DFT results

Formula & Space group & Case & Functional & Result & measured \\
\hline
Ba1 S4 Sn3 & Cmmm & - & AM05 & mean atomic volume 26.5 A^3/atom & - \\
Na2 Pb1 S4 Zn2 & C2/m & - & DFT-PBEsol & effective mass of electrons 0.71 mₑ & - \\
As4 Ca3 In2 & C2/m & - & DFT-r2SCAN & K$_0$ 45 GPa & - \\
F6 Mn1 Ni1 & R-3 & - & DFT-PBEsol & G$_{VRH}$ 38.94 GPa; polycrystalline Young's modulus (Hill) 86.32 GPa; second-order elastic constant C$_{11}$ 76.93 GPa; second-order elastic constant C$_{12}$ -12.39 GPa; second-order elastic constant C$_{13}$ 32.80 GPa; second-order elastic constant C$_{33}$ 110.8 GPa & - \\
LiLuCl4 & I41/a & - & PET-MAD-S 1.6 (machine-learned potential) & K$_0$ 42 GPa & - \\
AGS & R-3m & - & DFT-r2SCAN & K$_0$ 73 GPa & AgGaS2 (I-42d): bulk modulus = 60 GPa (give or take 8, by high-pressure x-ray diffraction) \\
TiNb15 & Pm-3m & +2.4% biaxial strain in the (110) plane & DFT-HSE06 & theoretical band gap E$_g$ 0.00 eV & - \\
Co4 Pd1 & C2/m & - & PBEsol+DMFT & largest long-lived d-shell local moment in the paramagnetic state 1.200 μ_B; largest equal-time local magnetic moment of any d shell 1.753 μ_B; quasiparticle mass enhancement 1/Z 3.052 & - \\